## tetragonal HfZr4Au [P4/mmm]
r2SCAN results
electronic DOS in a window of about ±0.2 eV centered on the Fermi energy: 1.039 states/eV per atom

## rock salt CaO [Fm-3m]
PBEsol results
cell volume per atom: 13.6 Å³/atom
measured: volume 13.94 Å³/atom (298 K, diffraction)

## tetragonal AuPd2Sn [P4/mmm]
LDA results
cell volume per atom: 16.1 Å³/atom

## InPS3 [C2/m]
rVV10 results
cell volume per atom: 22.5 Å³/atom

## RbLi2F3 [Immm]
PBEsol results
shear modulus (VRH average): 17.37 GPa
Hill Young's modulus EH: 46.57 GPa
Poisson's ratio νH in the Hill approximation: 0.341
polycrystalline longitudinal sound velocity: 4.493 km/s
speed of sound (shear waves, polycrystal): 2.208 km/s

## delafossite LaCuO2 [R-3m], +1% uniaxial strain along [11-20]
PBEsol results
remark: without LO-TO splitting
highest phonon wavenumber at q = 0 (without LO–TO splitting): 647 cm^-1
measured: unstrained LaCuO2 (3-layer polytype, R-3m): highest zone-centre phonon 652 cm⁻¹ (powder, Raman)

## tetragonal ZrIn2Si [I4/mmm]
HSE06 results
cell volume per atom: 20.0 Å³/atom

## orthorhombic Ag2FePbS4 [Fmm2]
HSE06 results
largest atomic spin magnetic moment: 3.570 μB

## orthorhombic ZrPd3Au2 [Cmmm]
EAM (force field) results
remark: without LO-TO splitting
highest phonon wavenumber at q = 0 (without LO–TO splitting): 198 cm^-1

## monoclinic KNa2N9 [C2/m]
PBEsol results
static dielectric constant: 5.0

## tetragonal AuAlSnS4 [I-4], in the AgAlSnS4 lattice
r²SCAN+SOC results
theoretical Eg (direct): 1.341 eV

## tetragonal Ru3CdSiGe [I4/mmm]
LDA results
electronic DOS in a window of about ±0.4 eV centered on the Fermi energy: 0.644 states/eV per atom

## rhombohedral K2SrGeCl6 [R3]
MACE-MPA-0 (machine-learned potential) results
single-crystal elastic constant C44: 11.35 GPa
Poisson's ratio νH in the Hill approximation: 0.322
polycrystalline longitudinal sound velocity: 3.834 km/s
speed of sound (shear waves, polycrystal): 1.965 km/s
elastic Debye temperature θD: 206.7 K

## tetragonal NaKSe [P4/nmm]
r2SCAN results
theoretical energy gap: 2.01 eV

## triclinic TlTeS [P1]
r2SCAN results
remark: doubtful
one-third of the trace of the high-frequency dielectric tensor: 10.12
mean long-wavelength refractive index: 3.181

## tetragonal In2AlPSb2 [I-4m2]
PET-OMAD-S (machine-learned potential) results
remark: without LO-TO splitting
highest phonon wavenumber at q = 0 (without LO–TO splitting): 321 cm^-1